First-principles data

compound  symmetry  system  method  volume per atom [A^3/atom]  measured
TiHfCN  I-4m2  -  SevenNet-0 (machine-learned potential)  11.1  -
Ba₂AsTaO₆  P4/mmm  -  DFT-PBEsol  13.9  -
Cs₂TlBiBr₆  Fm3̄m  -  PET-OMAD-S (machine-learned potential)  40.9  -
LaMgSi  I4₁md  -  MACE-MPA-0 (machine-learned potential)  25.4  -
Pb4SnSe5  I4/mmm  -0.8% uniaxial strain along [001]  GFN1-xTB (tight binding)  25.0  -
CuBiAsCl  R3m  at p = 3 GPa  MACE-MPA-0+D3(BJ) (machine-learned potential)  24.1  -
CoNi₃Ge₂Si₂  Pm  -  DFT-r2SCAN  12.5  -
CaTiO3  Amm2  -  AM05  11.5  CaTiO3 (Pnma): volume = 11.18 Å³/atom (diffraction)